Calculated properties

U2NiP2 (space group No. 194); r2SCAN; volume 19.2 Å³/atom
K2Cu3FeS4 (space group C222); r2SCAN; volume 19.4 Å³/atom
RbHoO2 (space group R-3m); r2SCAN; volume 16.8 Å³/atom [observed: volume = 16.76 Å³/atom (diffraction)]
BaMnSi2O6 (space group No. 4); r2SCAN+U; volume 15.8 Å³/atom
NaPdSn2F11 (space group No. 12); r2SCAN; volume 14.5 Å³/atom
Mo3S7I4 (space group No. 146); r2SCAN; volume 30.2 Å³/atom
KBaGaTe5 (space group No. 79); r2SCAN+rVV10; volume 33.2 Å³/atom
NaMnCl4 (space group No. 14); r2SCAN+U; volume 23.9 Å³/atom
Sc3Se2Br5 (space group No. 12); rev-vdW-DF2; volume 27.8 Å³/atom
half-Heusler YPdSb (space group No. 216); PBE; volume 24.0 Å³/atom
VMo2N3 (space group No. 156); r2SCAN; volume 9.5 Å³/atom
Sr2PtH6 (space group Cmce); r2SCAN; volume 12.1 Å³/atom
LiLaP2 (space group P21/m); r2SCAN; volume 20.3 Å³/atom
Cs2KLaP2 (space group No. 72); r2SCAN; volume 39.5 Å³/atom
La5CAs3 (space group No. 193); r2SCAN; volume 26.3 Å³/atom
LaCu (space group No. 221); r2SCAN; volume 24.3 Å³/atom